DFT results

## tetragonal scheelite bismuth vanadium tetraoxide, Sb_V defect, on 1 of 4 sublattice sites
HSE06 hybrid DFT results
computed widest gap near the Fermi level: 3.429 eV
computed gap between filled and empty levels: 3.429 eV

## GaAl7P4As4 (Cm)
HSE06 hybrid DFT results
computed widest gap near the Fermi level: 2.102 eV
computed gap between filled and empty levels: 2.102 eV

## InCrBF6 (P1, triclinic)
HSE06 hybrid DFT results
computed widest gap near the Fermi level: 3.734 eV
computed gap between filled and empty levels: 3.734 eV
largest spin moment on one atom: 3.690 μB

## AgCd2InS4 (Cm, monoclinic), Sb_Cd defect (site 2 of 2), on 1 of 8 sublattice sites
HSE06 hybrid DFT results
remark: doubtful: the run may have ended in a false, metastable or unconverged electronic or spin state
computed widest gap near the Fermi level: 1.423 eV

## 1T-hafnium(IV) sulfide (P-3m1, trigonal), Rh_Hf defect, on 1 of 9 sublattice sites
HSE06+D3(BJ) results
computed widest gap near the Fermi level: 1.500 eV
computed gap between filled and empty levels: 0.000 eV
experiment: HfS2 (P-3m1): band gap = 2.06 eV (an indirect gap, at 20 K, by optical transmittance and thermoreflectance, on a single crystal)

## ordered Hg0.5Zn0.5C2N2S2 (P1, triclinic)
vdW-DF3-opt1 results
remark: doubtful: it relaxed to a cell whose proportions differ from the given one's by over 8%
computed widest gap near the Fermi level: 2.362 eV
computed gap between filled and empty levels: 2.362 eV

## LiAlSi2O6 (C222, orthorhombic), S_O defect (3-fold site), on 1 of 18 sublattice sites
HSE06 hybrid DFT results
computed widest gap near the Fermi level: 5.878 eV
computed gap between filled and empty levels: 5.878 eV

## ordered Mg0.25Cd0.5Hg0.25Se (Pmm2, orthorhombic), neutral Vac_Hg defect, supercell of 32 atoms
MGGAC results
computed widest gap near the Fermi level: 1.888 eV
computed gap between filled and empty levels: 0.000 eV

## AuGaSe2 (Cc, monoclinic)
DSH results
computed widest gap near the Fermi level: 1.960 eV
computed gap between filled and empty levels: 1.960 eV

## chalcopyrite zinc tin diphosphide, Mo_Zn defect, on 1 of 8 sublattice sites
DD-PBE0 results
computed widest gap near the Fermi level: 0.328 eV
computed gap between filled and empty levels: 0.328 eV
experiment: ZnSnP2 (chalcopyrite, I-42d): band gap = 1.45 eV (300 K, direct, undoped)

## chalcopyrite silver indium disulfide, Zr_In defect, on 1 of 8 sublattice sites
HISS results
computed widest gap near the Fermi level: 1.879 eV
computed gap between filled and empty levels: 0.180 eV
net spin moment of the cell: 1 μB
largest spin moment on one atom: 0.532 μB
experiment: undoped AgInS2 (chalcopyrite, I-42d): band gap = 1.9 eV (direct, at unspecified low temperature, electroreflectance)

## La2ZnVO6 (R-3, rhombohedral)
r2SCAN meta-GGA results
computed widest gap near the Fermi level: 1.555 eV
computed gap between filled and empty levels: 0.627 eV